Calculated properties

compound & symmetry & case & functional & remark & result & measured \\
\hline
AgBi2S3Cl & P21/m & +2% biaxial strain in the (001) plane & PBE0@PBE & - & calculated energy gap 1.78 eV & - \\
Li2CdSiSe2Te2 & Fmm2 & - & SG4 & doubtful & conduction-band effective mass 0.24 m_e & - \\
TiNiSn & F-43m & on the lattice of ZrNiSn & r2SCAN & - & bulk elastic modulus 83 GPa & unstrained TiNiSn (F-43m): bulk modulus 124.9 GPa \\
Cu2AuTe6 & P-31m & - & r2SCAN & - & mean atomic volume 24.6 Å³ per atom & - \\
Ga2AlN2P & Imm2 & +1% biaxial strain in the (010) plane & LDA (VWN) & doubtful: the gap is so narrow that the bands may be crossed or inverted & calculated E_g (direct) 0.254 eV & - \\
BaAl2HfO6 & I-42m & - & MACE-MPA-0 (machine-learned potential) & without LO-TO splitting & top zone-centre optical mode 680 1/cm & - \\
ScAgZrSe4 & Imma & - & PBEsol & - & mean atomic volume 24.4 Å³ per atom & - \\
Y3RuGa3Ge2 & P-62m & - & r2SCAN+SOC & - & ΔE_f -0.83 eV per atom & - \\
IrPt6Ag3 & P3m1 & - & r2SCAN & - & density 17.87 g/cm³; average nearest-neighbor distance 2.759 Å; cell parameter a 2.763 Å; unit-cell parameter c 23.70 Å; average Ir-site bond length (12 nearest neighbors) 2.758 Å & - \\
Sc9Al3O2 & P-3m1 & -1.2% uniaxial strain along [11-20] & r2SCAN & - & elastic strain energy 1.222 meV atom⁻¹; stress along the uniaxial loading direction (positive for tension) -1.790 GPa & - \\
NaCaSb & F-43m & - & r2SCAN & - & mean atomic volume 33.3 Å³ per atom & - \\
C4H20Cl6Ir2O6 & P-1 & +1.6% biaxial strain in the (001) plane & HSE06+D3(BJ) & - & calculated energy gap 3.75 eV & - \\
CuAu-ordered In0.5Ga0.5P & - & -1.2% biaxial strain in the (001) plane & GW (G0W0 from PBEsol) & - & calculated E_g (direct) 1.656 eV & unstrained In0.5Ga0.5P (alloy, F-43m): band gap 1.9 eV (295 K) \\
Ca2ZrO4 & I4/mmm & - & r2SCAN & - & calculated energy gap 3.62 eV & - \\
Li2PbGeS3Se & Cm & - & WC & - & calculated E_g (direct) 2.077 eV & - \\
Sn3Cl8 & P21/c & - & HSE06 & - & calculated energy gap 2.79 eV & - \\
LiCuAlGaSe4 & Aem2 & - & r2SCAN & doubtful: it includes the strain energy of another functional's geometry & relative energy E_rel (reference: I-4 ordering) -0.563 meV atom⁻¹ & - \\
Zn2WO4 & C2/c & - & MACE-MPA-0 (machine-learned potential) & - & bulk elastic modulus 66 GPa & - \\
niobium oxytribromide & Aem2 & - & r2SCAN+D3(BJ) & doubtful & conduction-band effective mass 2.63 m_e & - \\
TiS2 & P63mc & - & r2SCAN+rVV10 & - & mean atomic volume 19.6 Å³ per atom & TiS2 (C2/m): volume 39.12 Å³/atom (diffraction) \\
K2Ag3Br5 & C2/m & - & SevenNet-l3i5+D3(BJ) (machine-learned potential) & without LO-TO splitting & top zone-centre optical mode 158 1/cm & - \\
tungsten & Cccm & - & LDA & - & mean atomic volume 15.7 Å³ per atom & W (Im-3m): volume 15.85 Å³/atom (diffraction) \\
Sc3HfCo4 & Pmmm & +1.5% biaxial strain in the (001) plane, other dimensions held & BEEF-vdW & - & magnetization M 0.18 μB per atom & - \\
Zr3Pd5 & P4/mmm & - & r2SCAN & - & density 9.511 g/cm³; average nearest-neighbor distance 2.799 Å; cell parameter a 3.463 Å; unit-cell parameter c 11.73 Å; average Zr-site bond length (14 nearest neighbors) 3.046 Å & - \\